Simulation summary

Within r2SCAN, a (211)-oriented surface of Lu3AlN (space group Pm-3m) is found to have a surface energy of 1.65 J/m².
Within r²SCAN+rVV10, Sr2Si5N8 (space group Cc) is found to have a shear modulus of 101 GPa and a Young's modulus of 253 GPa.
Within r²SCAN+rVV10, RbNaCdTe2 (space group Cmc2_1) is found to have a density of 4.62 g/cm³, an energy above competing phases of -30 meV/atom and a cohesive energy of 2.65 eV/atom.
LiP3H2 (space group Pna2_1) was studied in the study of doping limits (r²SCAN, against HSE06's band edges), where its n-type doping limit below the conduction-band bottom equals 0.51 eV, its p-type doping limit above the valence-band top equals 0.81 eV and its lower doping limit equals 0.51 eV.
Within r2SCAN, Ba8Sr7Ca8GdTaMo7O48 (space group P1) (remark: the magnetic order is undecided) is found to have a largest atomic moment of 6.90 μB, a magnetisation of 0.07 T and a lead of parallel spins over the best other order of 0.0 meV per magnetic atom.
Within r²SCAN+rVV10, Na7O3(OH) (space group P4/nmm) is found to have an exfoliation energy of 13.6 meV/Å².
Mg6Zn4In3Te14 (space group P-3m1) was studied in r²SCAN+rVV10, where its density equals 5.03 g/cm³, its energy above competing phases equals 65 meV/atom, its cohesive energy equals 2.89 eV/atom and its states at Fermi level equals 0.17 per eV per atom.
chalcopyrite CdSiAs2 was studied in HSE06 with spin-orbit coupling, where its calculated band gap equals 1.58 eV. When it is measured, the band gap is 1.55 eV (chalcopyrite, 298 K, direct).
Ta4SbSe (space group Cmmm) was studied in r2SCAN, where its formation energy equals -0.32 eV per atom.
AuGaTe2 (space group P-4m2) was studied in r²SCAN+rVV10, where its volume equals 29.7 Å³ per atom.
Li2SrGeS4 (space group I-42m) (temperature: 300) was studied in PET-MAD, anharmonic (SCPH), static frequency at 300 K, on a structure that the potential relaxed and DFT didn't, where its static frequency of the lowest optical mode at Γ at 300 K by SCPH in a learned potential equals 104 cm⁻¹.
Na3As (space group P6_3cm) was studied in r²SCAN+rVV10, where its volume equals 24.4 Å³ per atom. Measurements on Na3As (P63/mmc) find a volume of 25.17 Å³/atom (diffraction).
Ag5In5Sn2(SO4)12 (space group P2/m) was studied in HSE06, where its magnetic moment equals 0.00 μB per atom.
A (001)-oriented surface of Ba3Ta2O7 (space group I4/mmm) (slab: large) was studied in r2SCAN, where its adsorption energy of H by r2SCAN equals -0.46 eV.
The hydrogen interstitial (H_i) in BaAlTaO5 (space group Cmce) was studied in r2SCAN (remark: may include the filling of a band), where its binding energy of one added H atom equals -1.35 eV.
Within r2SCAN, RbNaLu2O4 (space group P63/mmc) is found to have a formation energy of -3.00 eV per atom.
Within HSE06, NaSr4Y(BO3)4 (space group P2/m) is found to have a magnetic moment of 0.00 μB per atom.
Y5Sc2S8 (space group Immm) was studied in r2SCAN, where its bulk modulus equals 88 GPa.
Within r2SCAN, YSi3 (space group I4/mmm) is found to have a formation energy of -0.32 eV per atom.
CsIrAs2Se6 (space group C2/m) was studied in rev-vdW-DF2, where its volume equals 31.8 Å³ per atom.
The (110) surface of SrCdGeS4 (space group Ama2) (against: water) was studied in band alignment (HSE06, as a correction to r²SCAN+rVV10), where its margin for making hydrogen at pH 7 by HSE06 equals 0.52 eV, its margin for making oxygen at pH 7 by HSE06 equals 1.60 eV and its limiting margin for splitting neutral water by HSE06 at the most stable face equals 0.52 eV.
MgMn6Ge6 (space group Cmmm) was studied in r2SCAN, where its shear modulus equals 58 GPa and its Young's modulus equals 138 GPa.
Ag4Bi7As8 (space group P2_1/m) was studied in r²SCAN+rVV10, where its formation energy equals 0.01 eV per atom.
Cs6ZnAs2Te (space group R-3m) was studied in r²SCAN+rVV10, where its formation energy equals -0.79 eV per atom.